First-principles data

Q: What does r²SCAN give for LuScGe<sub>2</sub>O<sub>7</sub> [C2]?
A: The calculated density is 5.576 g/cc, the mean nearest-neighbor separation is 1.819 Å, the cell parameter a is 6.732 Å, the b lattice parameter is 8.803 Å, the c-axis lattice parameter is 4.903 Å and the interaxial angle β in the conventional cell is 102.0 deg.

Q: What does r²SCAN give for VRh [P2/m]?
A: The average volume per atom is 13 Å³ per atom.
As measured, VRh (P4/mmm) has a volume of 13.58 Å³/atom (diffraction).